Computed values

With r2SCAN, we obtain for Pt3Al (P4/mbm) a cell parameter a of 5.482 Å and a cell length c of 7.861 Å. When Pt3Al (P4/mbm) is measured, a = 5.465, c = 7.804 Å (GaPt3 type, powder XRD with LaB6 standard).
Calculations on WNbSeSTe₂ (P3m1) with PET-OMat-S (machine-learned potential) (remark: doubtful: it includes the strain energy of another functional's geometry) yield an enthalpy of mixing ΔH_mix from the P3m1 end members WNbS₂Te₂ and WNbSe₂Te₂ of 10.79 meV per atom.
Calculations on a neutral Se_S center (site 2 of 2) in Zn₃S₂Se (P2₁) (24-atom simulation cell) with PBE+D3(BJ) yield a calculated width of the largest electronic gap close to EF of 1.944 eV and a calculated gap between the highest occupied and lowest unoccupied levels of 1.944 eV.
Calculations on the (001) surface of Zr3CN2 (I4/mmm) (6.9 Å film) with PBEsol yield a surface energy γ of 1.43 J/m².
Calculations on Li2CaSiO4 (I-42m) with PBEsol yield a cell parameter a of 5.024 Å and a cell length c of 6.441 Å. Measurements on it find a = 5.047, c = 6.486 Å (diffraction).
With PBE, we obtain for a two-dimensional crystal of ZrSeS a calculated E_gap of 0.63 eV.
Calculations on the (101̄0) face of hexagonal cadmium telluride (film thickness 12.1 Å) with PBE yield a calculated E_gap of 1.19 eV. In experiments on CdTe (P63mc), the band gap is 1.47 eV (film, UV-Vis absorption).
Calculations on the (100) face of Cd₂ZnS₂Se (Imm2) (film thickness 4.1 Å) with HSE06@PBE yield an electron affinity of 3.39 eV.
Calculations on a neutral Bi vacancy (site 2 of 6) in Bi3Te2Se (P3m1) (36-atom cell, from the pure elements) with revPBE+D3(BJ) yield a formation enthalpy of 1.96 eV.
With PBE0@PBE, we obtain for the (100) face of α-cristobalite-like carbon dioxide (film thickness 8.0 Å) a calculated E_gap of 7.25 eV.
With r2SCAN, we obtain for the (001) face of NiAl₅ (P2/m) (film thickness 6.6 Å) a mean NN distance of 2.648 Å, a slab thickness d between the centres of the outermost atoms of 4.595 Å and a shortest nearest-neighbor distance of 2.589 Å.
Calculations on AlIn₃ (Pm3̄m) with PBE yield a formation energy from the elements of 0.12 eV/atom.
Calculations on the (001) face of alpha-magnesium hydride (film thickness 9.0 Å) with r2SCAN yield an electron affinity of 1.66 eV.
With PET-OMAD-S (machine-learned potential), we obtain for GaAl₂As₂Sb (Cm) a Debye temperature from elastic wave velocities of 316.4 K.
Calculations on the (010) face of NiCu₃ (C2/m) (film thickness 7.5 Å) with WC (remark: doubtful) yield a N(E) within ~0.2 eV of EF of 0.457 states/eV per atom.
Calculations on the (001) face of Ta₃Ge₂Si₄ (C2) (film thickness 6.7 Å) with PBE yield a surface energy γ of 1.98 J/m².